[HSE06] Mg₂BaO₃ (Immm): unit-cell edge length a = 3.577 angstrom, unit cell dimension b = 4.173 angstrom, lattice parameter c = 10.59 angstrom, density = 4.917 g/cm³, average nearest-neighbor distance ⟨dNN⟩ = 2.151 angstrom
[HSE06] Zn₂BeSTe₂ (P6₃mc): unit-cell edge length a = 4.053 angstrom, lattice parameter c = 19.99 angstrom, density = 4.987 g/cm³, average nearest-neighbor distance ⟨dNN⟩ = 2.379 angstrom, shortest Te–X distance (X in the first shell) = 2.488 angstrom, longest Te–neighbour distance in the first coordination sphere = 2.648 angstrom
[r2SCAN] tetragonal zircon bismuth orthovanadate (I4₁/amd), +0.8% isotropic strain within the (001) plane: unit-cell edge length a = 7.362 angstrom, lattice parameter c = 6.410 angstrom, density = 6.193 g/cm³, average nearest-neighbor distance ⟨dNN⟩ = 1.831 angstrom, shortest Bi–X distance (X in the first shell) = 2.410 angstrom, longest Bi–neighbour distance in the first coordination sphere = 2.499 angstrom; vs measured: unstrained BiVO4 (dreyerite, I41/amd): density 6.25 g/cm³ (X-ray); unstrained BiVO4 (zircon, I41/amd): a = 7.3, c = 6.457 Å
[PBEsol] lead hafnium oxide (R3c): unit-cell edge length a = 5.796 angstrom, lattice parameter c = 14.28 angstrom, density = 10.40 g/cm³, average nearest-neighbor distance ⟨dNN⟩ = 2.139 angstrom
[r2SCAN] AlIn3P4 (P-43m), -1% uniaxial strain along [111]: unit-cell edge length a = 5.783 angstrom, density = 4.253 g/cm³, average nearest-neighbor distance ⟨dNN⟩ = 2.444 angstrom, shortest In–X distance (X in the first shell) = 2.538 angstrom, longest In–neighbour distance in the first coordination sphere = 2.547 angstrom, average transverse strain = 0.228 %
[r2SCAN] ilmenite-type ZnGeO3 (R-3), -1.2% biaxial strain in the (0001) plane: unit-cell edge length a = 4.907 angstrom, lattice parameter c = 13.98 angstrom, density = 6.360 g/cm³, average nearest-neighbor distance ⟨dNN⟩ = 1.884 angstrom, shortest Zn–X distance (X in the first shell) = 1.984 angstrom, longest Zn–neighbour distance in the first coordination sphere = 1.984 angstrom; vs measured: ZnGeO3 (ilmenite type, high-pressure phase, R-3): a = 4.957, c = 13.86 Å
[r2SCAN] SnCdAg₂Se₄ (I-42m): unit-cell edge length a = 6.013 angstrom, lattice parameter c = 12.41 angstrom, density = 5.646 g/cm³, average nearest-neighbor distance ⟨dNN⟩ = 2.599 angstrom; vs measured: SnCdAg2Se4 (orthorhombic, Cmc21): density 5.821 g/cm³ (X-ray density)
[r2SCAN] Al₃PAsSb (P3m1), +1.6% isotropic strain within the (11-20) plane: unit-cell edge length a = 4.120 angstrom, lattice parameter c = 10.20 angstrom, density = 3.461 g/cm³, average nearest-neighbor distance ⟨dNN⟩ = 2.472 angstrom, shortest P–X distance (X in the first shell) = 2.395 angstrom, longest P–neighbour distance in the first coordination sphere = 2.492 angstrom
[r2SCAN] HgCa₂Ge (Fm-3m): unit-cell edge length a = 7.388 angstrom, density = 5.821 g/cm³, average nearest-neighbor distance ⟨dNN⟩ = 3.199 angstrom
[r2SCAN] Zr₂Hf₂O (P-3m1): unit-cell edge length a = 3.223 angstrom, lattice parameter c = 10.42 angstrom, density = 9.842 g/cm³, average nearest-neighbor distance ⟨dNN⟩ = 2.623 angstrom
[r2SCAN] AlIn₂P₂As (P3m1), +0.5% isotropic strain within the (0001) plane: unit-cell edge length a = 4.143 angstrom, lattice parameter c = 10.06 angstrom, density = 4.371 g/cm³, average nearest-neighbor distance ⟨dNN⟩ = 2.477 angstrom, shortest Al–X distance (X in the first shell) = 2.358 angstrom, longest Al–neighbour distance in the first coordination sphere = 2.507 angstrom
[r2SCAN] ZnY₅ (P4/mmm): unit-cell edge length a = 3.582 angstrom, lattice parameter c = 13.98 angstrom, density = 4.719 g/cm³, average nearest-neighbor distance ⟨dNN⟩ = 3.328 angstrom, average bond length from Zn to its 8 closest atoms = 3.073 angstrom
[r2SCAN] MgCdS2 (Pmmn): unit-cell edge length a = 3.771 angstrom, unit cell dimension b = 5.330 angstrom, lattice parameter c = 7.571 angstrom, density = 4.383 g/cm³, average nearest-neighbor distance ⟨dNN⟩ = 2.622 angstrom
[r2SCAN] K2Cd2STe2 (C2/m): unit-cell edge length a = 14.69 angstrom, unit cell dimension b = 4.556 angstrom, lattice parameter c = 8.260 angstrom, density = 4.173 g/cm³, average nearest-neighbor distance ⟨dNN⟩ = 2.788 angstrom, cell angle beta (conventional cell) = 121.8 deg
[r2SCAN] NiCu3Al2 (P-3m1): unit-cell edge length a = 2.655 angstrom, lattice parameter c = 12.21 angstrom, density = 6.756 g/cm³, average nearest-neighbor distance ⟨dNN⟩ = 2.531 angstrom
[r2SCAN] Ga₂InBSb₄ (Pm), +2% isotropic strain within the (001) plane: unit-cell edge length a = 7.555 angstrom, unit cell dimension b = 4.323 angstrom, lattice parameter c = 7.422 angstrom, density = 5.510 g/cm³, average nearest-neighbor distance ⟨dNN⟩ = 2.524 angstrom, shortest In–X distance (X in the first shell) = 2.748 angstrom
[HSE06] GaLaOSe₂ (Pca2₁): unit-cell edge length a = 5.976 angstrom, unit cell dimension b = 12.38 angstrom, lattice parameter c = 5.955 angstrom, density = 5.768 g/cm³, average nearest-neighbor distance ⟨dNN⟩ = 2.374 angstrom
[HSE06+D3] TiClI3 (P63mc), at 1.5 GPa: unit-cell edge length a = 8.137 angstrom, lattice parameter c = 6.507 angstrom, density = 4.131 g/cm³, average nearest-neighbor distance ⟨dNN⟩ = 2.374 angstrom, shortest Cl–X distance (X in the first shell) = 2.163 angstrom, longest Cl–neighbour distance in the first coordination sphere = 2.163 angstrom
[r2SCAN] PdV₂ (P4/nmm): unit-cell edge length a = 2.980 angstrom, lattice parameter c = 9.328 angstrom, density = 8.353 g/cm³, average nearest-neighbor distance ⟨dNN⟩ = 2.569 angstrom
[r2SCAN] CuNi₄Sc (F-43m), under 2 GPa pressure: unit-cell edge length a = 6.620 angstrom, density = 7.859 g/cm³, average nearest-neighbor distance ⟨dNN⟩ = 2.466 angstrom, shortest Ni–X distance (X in the first shell) = 2.327 angstrom, longest Ni–neighbour distance in the first coordination sphere = 2.355 angstrom, dilatation ΔV/V = -1.112 %
[PBEsol] Ru₂TaZr (P4/mmm): unit-cell edge length a = 3.135 angstrom, lattice parameter c = 6.593 angstrom, density = 12.16 g/cm³, average nearest-neighbor distance ⟨dNN⟩ = 2.735 angstrom
[r2SCAN+D3(BJ)] zirconium monotelluride (P4/nmm), -2.4% isotropic strain within the (001) plane: unit-cell edge length a = 3.686 angstrom, lattice parameter c = 7.174 angstrom, density = 7.458 g/cm³, average nearest-neighbor distance ⟨dNN⟩ = 2.905 angstrom, shortest Zr–X distance (X in the first shell) = 2.905 angstrom, longest Zr–neighbour distance in the first coordination sphere = 3.163 angstrom
[PBEsol] HfBa₂S₄ (I4/mmm): unit-cell edge length a = 4.891 angstrom, lattice parameter c = 15.55 angstrom, density = 5.190 g/cm³, average nearest-neighbor distance ⟨dNN⟩ = 2.641 angstrom; vs measured: a = 4.834, c = 15.842 Å (powder X-ray diffraction)
[r2SCAN] Ag₃Pt (Pm-3m), under 4 GPa pressure: unit-cell edge length a = 4.015 angstrom, density = 13.30 g/cm³, average nearest-neighbor distance ⟨dNN⟩ = 2.839 angstrom, shortest Pt–X distance (X in the first shell) = 2.839 angstrom, longest Pt–neighbour distance in the first coordination sphere = 2.839 angstrom, dilatation ΔV/V = -2.684 %
[r2SCAN] Al3P2As (P-4m2), at 3 GPa: unit-cell edge length a = 3.877 angstrom, lattice parameter c = 16.42 angstrom, density = 2.931 g/cm³, average nearest-neighbor distance ⟨dNN⟩ = 2.368 angstrom, shortest Al–X distance (X in the first shell) = 2.354 angstrom, longest Al–neighbour distance in the first coordination sphere = 2.411 angstrom
[HSE06] rhombohedral germanium monotelluride: unit-cell edge length a = 4.179 angstrom, lattice parameter c = 10.94 angstrom, density = 6.028 g/cm³, average nearest-neighbor distance ⟨dNN⟩ = 2.814 angstrom, shortest Ge–X distance (X in the first shell) = 2.814 angstrom, longest Ge–neighbour distance in the first coordination sphere = 3.264 angstrom; vs measured: a = 4.17, c = 10.66 Å (rhombohedral), density 6.14 g/cm³
[r2SCAN] RbHgScF6 (P312), +1.2% uniaxial strain along [11-20]: unit-cell edge length a = 5.887 angstrom, density = 4.272 g/cm³, average nearest-neighbor distance ⟨dNN⟩ = 2.148 angstrom, shortest Rb–X distance (X in the first shell) = 2.832 angstrom, longest Rb–neighbour distance in the first coordination sphere = 2.845 angstrom, average transverse strain = -0.582 %
[r2SCAN] SrBa₃O₄ (Pm-3m): unit-cell edge length a = 5.462 angstrom, density = 5.743 g/cm³, average nearest-neighbor distance ⟨dNN⟩ = 2.731 angstrom, shortest Sr–X distance (X in the first shell) = 2.731 angstrom, longest Sr–neighbour distance in the first coordination sphere = 2.731 angstrom
[r2SCAN] RbK2NaBr4 (P2/m): unit-cell edge length a = 8.005 angstrom, unit cell dimension b = 4.628 angstrom, lattice parameter c = 8.055 angstrom, density = 2.985 g/cm³, average nearest-neighbor distance ⟨dNN⟩ = 3.215 angstrom, cell angle beta (conventional cell) = 109.3 deg
[r2SCAN+rVV10] MnPtTe₄ (P2/m) (remark: not the ground state): unit-cell edge length a = 5.563 angstrom, unit cell dimension b = 4.008 angstrom, lattice parameter c = 6.942 angstrom, density = 8.156 g/cm³, average nearest-neighbor distance ⟨dNN⟩ = 2.705 angstrom, cell angle beta (conventional cell) = 90.10 deg
[r2SCAN] CoCrTa₂ (I4/mmm): unit-cell edge length a = 4.343 angstrom, lattice parameter c = 6.144 angstrom, density = 13.55 g/cm³, average nearest-neighbor distance ⟨dNN⟩ = 2.659 angstrom, average bond length from Cr to its 8 closest atoms = 2.660 angstrom
[PBEsol] BiSrAs (Cmcm): unit-cell edge length a = 4.515 angstrom, unit cell dimension b = 18.01 angstrom, lattice parameter c = 4.355 angstrom, density = 6.971 g/cm³, average nearest-neighbor distance ⟨dNN⟩ = 2.994 angstrom